LDA gives monoclinic ZrTeS₄ in P2/m (sheared by +1.8% between the [100] and [010] axes) (remark: without LO-TO splitting) a highest-frequency Γ mode without LO–TO splitting of 319 cm⁻¹.

SG4 predicts that cubic Sr₃PBr₃ in Pm3̄m (remark: without LO-TO splitting) has a highest-frequency Γ mode without LO–TO splitting of 190 cm⁻¹.

PBEsol gives tetragonal LaCdZnAl₂ intermetallic in I4̄m2 (remark: without LO-TO splitting) a highest-frequency Γ mode without LO–TO splitting of 376 cm⁻¹.

r²SCAN gives Ru3Cu in Pmmm (remark: without LO-TO splitting) a highest-frequency Γ mode without LO–TO splitting of 242 cm⁻¹.

PBEsol gives LaCuSeTe in R-3m (remark: without LO-TO splitting) a highest-frequency Γ mode without LO–TO splitting of 187 cm⁻¹.

PET-OMAD-S (machine-learned potential) predicts that tetragonal silver cadmium aluminum telluride AgCd₂AlTe₄ in I4̄2m (+3% isotropic strain within the (001) plane) (remark: without LO-TO splitting) has a highest-frequency Γ mode without LO–TO splitting of 295 cm⁻¹.

As measured, BeTe (F-43m) has a highest zone-centre phonon of 461 cm⁻¹ (film, Raman scattering). r²SCAN gives BeTe in F-43m (-1% uniaxial strain along [001]) (remark: without LO-TO splitting) a highest-frequency Γ mode without LO–TO splitting of 459 cm⁻¹.

PBEsol gives tetragonal KRbRuO₂Cl₄ in I4̄m2 (remark: without LO-TO splitting) a highest-frequency Γ mode without LO–TO splitting of 896 cm⁻¹.

r²SCAN predicts that cubic LiZrCu₄ intermetallic in F4̄3m (sheared by +3% between the [110] and [001] axes) (remark: without LO-TO splitting) has a highest-frequency Γ mode without LO–TO splitting of 368 cm⁻¹.

Measurements on unstrained Te (hexagonal (trigonal) tellurium, P3121) find a highest zone-centre phonon of 141.1 cm⁻¹ (Raman). PET-OMat-S (machine-learned potential) predicts that trigonal tellurium in P3₁21 (uniaxial strain ε = -1% along [0001]) (remark: without LO-TO splitting) has a highest-frequency Γ mode without LO–TO splitting of 129 cm⁻¹.

HSE06 gives tetragonal ordered Mg₀.₅Cd₀.₅Sc in P4/mmm (fixed MgSc₂In cell) (remark: without LO-TO splitting) a highest-frequency Γ mode without LO–TO splitting of 273 cm⁻¹.

PBEsol gives tetragonal MgIn₂GeN₄ in I4̄2m (remark: without LO-TO splitting) a highest-frequency Γ mode without LO–TO splitting of 677 cm⁻¹.

rVV10 predicts that vulcanite CuTe in Pmmn (remark: without LO-TO splitting) has a highest-frequency Γ mode without LO–TO splitting of 194 cm⁻¹.

r2SCAN+rVV10 predicts that trigonal Ti₃S₂Te₄ in P3m1 (at p = 6 GPa) (remark: without LO-TO splitting) has a highest-frequency Γ mode without LO–TO splitting of 358 cm⁻¹.

Experimentally, unstrained CuAlS2 (I-42d) has a highest zone-centre phonon of 446 cm⁻¹ (single crystal, 300 K, Raman scattering). PBEsol gives hexagonal copper aluminum disulfide in P6₃/mmc (uniaxial strain ε = +1.2% along [112̄0]) (remark: without LO-TO splitting) a highest-frequency Γ mode without LO–TO splitting of 494 cm⁻¹.

r²SCAN gives orthorhombic Cs₂SICl₃Br₂ in Fmm2 (remark: without LO-TO splitting) a highest-frequency Γ mode without LO–TO splitting of 311 cm⁻¹.